DFT results

Crystal & Symmetry & Case & Method & Result & experiment \\
\hline
BaCr2O5 & #59 & +4.5% uniaxial strain along [001] & HISS & theoretical lowest direct band-gap energy E_dir 3.849 eV & - \\
β-zinc tetraborate & - & - & HSE06 & theoretical lowest direct band-gap energy E_dir 7.794 eV & - \\
C14H10N2 & #14 & at 2 GPa & B3PW91 & theoretical lowest direct band-gap energy E_dir 3.717 eV & - \\
Li2SnTe3 & Imm2 & - & r²SCAN & theoretical lowest direct band-gap energy E_dir 0.807 eV & - \\
Ca3Ga2O6 & I4/mmm & - & HSE06 & theoretical lowest direct band-gap energy E_dir 4.152 eV & - \\
ZrPt2Se6 & #12 & +2.4% biaxial strain in the (001) plane, other dimensions held & r²SCAN & theoretical lowest direct band-gap energy E_dir 0.986 eV & - \\
C10H6S2 & #2 & - & HSE06+D3 & theoretical lowest direct band-gap energy E_dir 3.333 eV & - \\
Pb2SnSTeSe & #63 & - & HSE06 & theoretical lowest direct band-gap energy E_dir 0.532 eV & - \\
Lu2C3N6 & #12 & - & HSE06 & theoretical lowest direct band-gap energy E_dir 3.933 eV & - \\
tetragonal silicon disulfide & - & - & DD-r2SCANH & theoretical lowest direct band-gap energy E_dir 5.080 eV & - \\
CCl3F3Si & #12 & +1.6% uniaxial strain along [100] & HSE06+D3 & theoretical lowest direct band-gap energy E_dir 7.950 eV & - \\
Sr3CaS4 & #123 & - & GW (G0W0@r2SCAN) & theoretical lowest direct band-gap energy E_dir 4.232 eV & - \\
MgAg2SnSe4 & I-42m & -1.5% biaxial strain in the (110) plane & TPSSh & theoretical lowest direct band-gap energy E_dir 0.844 eV & - \\
α-niobium dioxide & - & +0.5% biaxial strain in the (001) plane & HSE06 & theoretical lowest direct band-gap energy E_dir 1.585 eV; E_strained − E_unstrained 0.634 meV/atom; avg. in-plane stress (+ = tension) 1.794 GPa & - \\
Bi2Sb2STe5 & P2/m & +1.5% biaxial strain in the (001) plane & B1WC & theoretical lowest direct band-gap energy E_dir 0.510 eV & - \\
B2Al4Sb3As3 & #156 & - & HSE06 & theoretical lowest direct band-gap energy E_dir 0.669 eV & - \\
InB3N4 & #38 & +1.5% biaxial strain in the (010) plane & vdW-DF-cx & theoretical lowest direct band-gap energy E_dir 0.924 eV & - \\
TeSO4 & #15 & at 4 GPa & HSE06+D3 & theoretical lowest direct band-gap energy E_dir 3.979 eV; hole effective mass m_h* harmonically averaged over directions 2.530 m_e & - \\
C12H14N4O2 & P21/c & at 4.5 GPa & r2SCANh & theoretical lowest direct band-gap energy E_dir 4.053 eV & - \\
lead hafnate (PbHfO3) & #38 & - & WC & theoretical lowest direct band-gap energy E_dir 2.764 eV & PbHfO3 (perovskite, Pbam): band gap 3.4 eV (optical measurement) \\
ZnCdSe2 & #160 & - & r²SCAN & theoretical lowest direct band-gap energy E_dir 1.171 eV & ZnCdSe2 (alloy, F-43m): band gap 2.1 eV (experimental value quoted from Adachi's 2009 compilation) \\
krypton (Kr) & #225 & at 6 GPa & HISS & theoretical lowest direct band-gap energy E_dir 9.768 eV; median energy of optical transitions 14.56 eV & Kr (solid, Fm-3m) at ambient pressure: band gap 11.62 eV (4.2 K, exciton absorption series limit) \\
Ba2BiBr & #166 & - & HSE06 & theoretical lowest direct band-gap energy E_dir 1.584 eV; isotropic shear modulus μ (Hill approximation) 11.38 GPa; VRH Young's modulus 28.67 GPa; C11 40.14 GPa; C12 14.40 GPa; C13 13.28 GPa & - \\
B3N2As & R32 & - & HISS & theoretical lowest direct band-gap energy E_dir 2.910 eV & - \\
Ti2P2O9 & #14 & - & DD-RSH-CAM & theoretical lowest direct band-gap energy E_dir 7.437 eV & - \\
cubic potassium hexachlorostannate(IV) & - & -1% biaxial strain in the (001) plane & HSE06@PBE & theoretical lowest direct band-gap energy E_dir 3.711 eV & - \\
In2Al5As4Sb3 & #160 & - & HSE06 & theoretical lowest direct band-gap energy E_dir 0.381 eV & - \\
beta-aluminium titanate & #63 & +1% uniaxial strain along [001] & TASK & theoretical lowest direct band-gap energy E_dir 4.098 eV & - \\
C16H4F10N4 & #2 & - & r2SCAN+D3(BJ) & theoretical lowest direct band-gap energy E_dir 2.314 eV & - \\
BeZnSeTe & #160 & - & evGW0@r2SCAN & theoretical lowest direct band-gap energy E_dir 3.011 eV & - \\
Ag2ScGaS4 & #121 & - & LAK & theoretical lowest direct band-gap energy E_dir 1.885 eV & - \\
copper(I) vanadate (Cu3VO4) & #121 & - & SCAN+rVV10 & theoretical lowest direct band-gap energy E_dir 0.483 eV & optical gap 1.17 eV (roughly, at an unstated temperature, by diffuse reflectance, on a powder) \\